SnSb (P6/mmm, No. 191), 3/3 superlattice by r²SCAN => density of states within about 0.4 eV of the Fermi level 0.513 states/eV per atom
LaYBr3Cl3 (P-6, No. 174), 1/1 superlattice by GGA-PBE => mean electron effective mass 2.01 m_e
Ga2AsP (P21/m, No. 11), 2/2 superlattice by GFN1-xTB (tight binding) => volume 24.4 Å³/atom
PtS2, sheet, two layers, parallel, S over a deeper S by rev-vdW-DF2 => calculated smallest direct gap 1.315 eV
Mg2ZnCdTe4 (P-4m2, No. 115), 3/3 superlattice by GGA-PBEsol => density 4.748 g/cm³, mean distance to the nearest neighbour 2.738 Å, lattice constant a 4.493 Å, lattice constant c 38.30 Å, mean distance from Cd to its 4 nearest neighbours 2.803 Å, mean distance from Zn to its 4 nearest neighbours 2.668 Å
RuIr (P4/mmm), 1 + 1 superlattice by r²SCAN => volume 13.9 Å³/atom
WSeS (P-6m2, No. 187), 4/4 superlattice by GFN1-xTB (tight binding) => mean electron effective mass 0.83 m_e
InSe, two-dimensional crystal, bilayer, 180° twist, Se above a hollow site by HSE06@PBE => ionization energy 5.95 eV
KLaHfSnO6 (P4/mmm, No. 123), 2/2 superlattice by MACE-MPA-0+D3(BJ) (machine-learned potential) => volume 13.7 Å³/atom
CdHg2Zn3Se3S3 (Cm, No. 8), 1/1 superlattice by r²SCAN => mean distance from Se to its 4 nearest neighbours 2.575 Å, mean distance from S to its 4 nearest neighbours 2.453 Å
Li2BaSi (Pmmn) by r²SCAN (remark: doubtful: it includes the strain energy of another functional's geometry) => formation energy -0.33 eV/atom
In2TeSe, sheet, two layers, parallel, Se over a hollow by optB88-vdW (remark: doubtful) => electron affinity 3.97 eV
SnMgSiGeN4 (Cm), 1 + 1 superlattice by GGA-PBEsol => mean electron effective mass 0.58 m_e
In2Al2AsP2Sb (Pm, No. 6) by PBE+D3(BJ) (remark: doubtful: it includes the strain energy of another functional's geometry) => formation energy -0.23 eV/atom
ZrNbCN (P4/mmm, No. 123), 1/1 superlattice by LDA => density of states within about 0.4 eV of the Fermi level 0.351 states/eV per atom
CsRbO2 (Pmmn, No. 59), 3/3 superlattice by MACE-MPA-0+D3(BJ) (machine-learned potential) => formation energy -1.23 eV/atom
PtSe2, two-dimensional crystal by GGA-PBE => ionization energy 5.59 eV
ceria (CeO2) (Fm-3m, No. 225) by GGA-PBEsol => volume 13.2 Å³/atom; vs observed: volume = 13.19 Å³/atom (295 K, diffraction)
Ti2Te2P, two-dimensional crystal, double layer, interlayer rotation 180°, Te at the P top site by rev-vdW-DF2 => work function 5.15 eV
MgSiS3, two-dimensional crystal, double layer, interlayer rotation 180°, S–S eclipsed across the interface by r²SCAN => density of states within about 0.2 eV of the Fermi level 0.312 states/eV per atom
InGaSb2 (P-4m2), 3 + 3 superlattice by PET-OMat-S (machine-learned potential) => elastic Debye temperature 207.6 K
cubic BaTiO3 (Pm-3m, No. 221) by GGA-PBE => mean electron effective mass 0.58 m_e; vs observed: BaTiO3 (P4mm): electron mass = 6.5 m_e (n-type)
CsKSn2I6 (P4/mmm, No. 123), 1/1 superlattice by GGA-PBE => hole mass (harmonic mean over directions) 0.051 m_e
Al4P2AsSb (Cm, No. 8) by GGA-PBEsol => density 3.296 g/cm³, mean distance to the nearest neighbour 2.418 Å, lattice constant a 13.37 Å, lattice constant b 4.024 Å, lattice constant c 6.971 Å, β of the conventional cell 100.0 °
Ta2MoWN4 (P-6m2, No. 187), 1/1 superlattice by PET-OMat-S (machine-learned potential) => elastic constant C44 154.5 GPa, Poisson's ratio (Hill average) 0.280, longitudinal speed of sound in a polycrystal 6.571 km/s, transverse speed of sound in a polycrystal 3.632 km/s, elastic Debye temperature 548.1 K
GaSbAl2N2As2 (P3m1, No. 156), 1/1 superlattice by MACE-MPA-0 (machine-learned potential) => shear modulus (Hill average) 13.22 GPa, Young's modulus (Hill average) 37.59 GPa, elastic constant C11 107.7 GPa, elastic constant C12 81.84 GPa, elastic constant C13 60.62 GPa, elastic constant C33 104.5 GPa
TiPtSiGe (Pm, No. 6), 1/1 superlattice by GGA-PBEsol => volume 15.7 Å³/atom
In4AlGaSb6 (P3m1, No. 156), 1/1 superlattice by GGA-PBE => elastic constant C44 18.63 GPa
wurtzite AlAs by GGA-PBEsol => mean electron effective mass 0.30 m_e; vs observed: AlAs (zincblende, F-43m): electron mass = 0.35 m_e (X minimum)
Zr2GeSiO8 (I-4) by GGA-PBEsol => hole mass (harmonic mean over directions) 1.507 m_e
WSeTe, sheet, two layers, turned 180°, Te over Se by LDA (VWN) => calculated smallest direct gap 0.832 eV
Hf2Co4SiGe (P4/mmm), 1 + 1 superlattice by GGA-PBEsol => formation energy -0.41 eV/atom